First-principles data

olivine-type Cd2GeO4 [Pnma]
functional: PBE0
volume per atom: 13.8 Å³ per atom
experiment: volume = 13.54 Å³/atom (diffraction)

rocksalt RbH [Fm$\bar{3}$m, #225]
functional: vdW-DF3-opt2
volume per atom: 26.1 Å³ per atom
experiment: volume = 27.35 Å³/atom (298 K, diffraction)

orthorhombic BaH$_2$ [Pnma, #62]
functional: HSEsol
volume per atom: 17.8 Å³ per atom
experiment: volume = 18.54 Å³/atom (diffraction)

fct FePt
functional: HSEsol
volume per atom: 13.7 Å³ per atom
experiment: volume = 13.70 Å³/atom (diffraction)